crystal  symmetry  system  method  remark  result  expt.
tetragonal Mg2 O1 S1  P4/mmm  biaxially strained by +0.5% in the (001) plane  TASK  -  calculated band-gap energy 5.52 eV  -
orthorhombic Pd3 Ta1  Fmmm  keeping the VPd$_{3}$ lattice  GGA-PBE  -  mean NN distance 2.737 Å; mean Ta-site bond distance (CN = 12) 2.751 Å  -
2H-WSSe  P6$_{3}$mc  -  optB88-vdW  -  calculated band-gap energy 0.95 eV  WSSe (P3m1): optical gap = 1.84 eV (film, 1 layer, photoluminescence band centre)
PtPd3Si4  P4mm  -  GGA-PBEsol  -  DOS near E$_{F}$ (about ±0.2 eV) 0.240 states/eV per atom  -
orthorhombic Mo1 Nb1 Se8 W2  Pmm2  -  GGA-PBEsol  doubtful  DOS near E$_{F}$ (about ±0.4 eV) 0.263 states/eV per atom  -
hexagonal ordered Si$_{0.5}$Sn$_{0.5}$  P6$_{3}$/mmc  -  LAK  doubtful: it includes the strain energy of another functional's geometry  formation energy per atom 0.72 eV per atom  -
C15 LaMg$_{2}$  Fd$\bar{3}$m  -  rSCAN  -  formation energy per atom -0.15 eV per atom  -
orthorhombic Ge1 Si2  Imma  under 6 GPa pressure  LDA  doubtful: the gap is so narrow that the bands may be inverted  orientationally averaged effective hole mass (harmonic average) 0.191 m₀  -
BaNi2PAs  P4mm  +1.6% uniaxial strain along [110]  MACE-MPA-0 (machine-learned potential)  -  volume 19.5 A^3/atom  -
orthorhombic Be3 Cu1 O4  Amm2  -  SevenNet-0 (machine-learned potential)  doubtful: the cell is unstable against strain in DFT  bulk modulus K 156 GPa  -
orthorhombic Se4 Ta1 W1  Pmmn  [001] axis strained uniaxially by +1%  PBE+D3(BJ)  -  volume 20.7 A^3/atom  -
SrPtAs  P63/mmc  -3.6% uniaxial strain along [1-100], other dimensions held  r²SCAN  -  DOS near E$_{F}$ (about ±0.2 eV) 0.515 states/eV per atom; strain energy 16.77 meV per atom; applied uniaxial stress (σ > 0 for tension) -6.608 GPa  -
MgZn5O6  C222  +3% uniaxial strain along [001], other dimensions held  SevenNet-0 (machine-learned potential)  -  strain energy 5.105 meV per atom; applied uniaxial stress (σ > 0 for tension) 4.391 GPa  -
WVSi2  Pmm2  +3.6% biaxial strain in the (010) plane  PW91  -  calculated band-gap energy 0.00 eV  -
tetragonal Al1 Mg1  P4/mmm  -  vdW-DF-cx  -  calculated band-gap energy 0.00 eV  Al1 Mg1 (phase not stated): band gap = 0 eV (metallic, no gap)
trigonal Al5 In1 Sb6  P3m1  -  LDA  -  calculated band-gap energy 0.74 eV  -
orthorhombic Nb3 O8 W1  Cmmm  biaxially strained by +1% in the (010) plane  GGA-PBEsol  -  DOS near E$_{F}$ (about ±0.4 eV) 0.461 states/eV per atom; strain energy 4.054 meV per atom; avg. in-plane stress (+ = tension) 6.150 GPa  -
cubic I6 K1 Pt1 Rb1  F$\bar{4}$3m  -  GGA-PBEsol  -  volume 38.0 A^3/atom  -
monoclinic ordered HfS$_{1.2}$Se$_{0.8}$  Cm  biaxially strained by -2% in the (001) plane  PBE+D3(BJ)  -  volume 22.0 A^3/atom  -
Mo1 O6 Te1  -  isolated sheet, keeping the WMoO$_{6}$ lattice  GGA-PBEsol  doubtful  DOS near E$_{F}$ (about ±0.2 eV) 0.149 states/eV per atom  -
trigonal Al1 B1 N2  P3m1  biaxially strained by -2.4% in the (0001) plane  GGA-PBEsol  -  out-of-plane strain ε$_{⊥}$ for the (0001) orientation 0.839 %  -
rhombohedral Au1 Cu1 Ni4 Sn2  R$\bar{3}$m  -  MACE-MPA-0 (machine-learned potential)  -  elastic tensor component C$_{44}$ 27.66 GPa  -
PbSnS3  R3m  -  LDA  -  DOS near E$_{F}$ (about ±0.2 eV) 0.164 states/eV per atom; arithmetic mean of the Voigt and Reuss shear moduli 18.69 GPa; E$_{VRH}$ 49.32 GPa; elastic tensor component C$_{11}$ 99.66 GPa; elastic tensor component C$_{12}$ 41.45 GPa; elastic tensor component C$_{13}$ 36.06 GPa  -
monoclinic C5 Pb2 Sn3  C2  -  MACE-MPA-0 (machine-learned potential)  -  volume 17.1 A^3/atom  -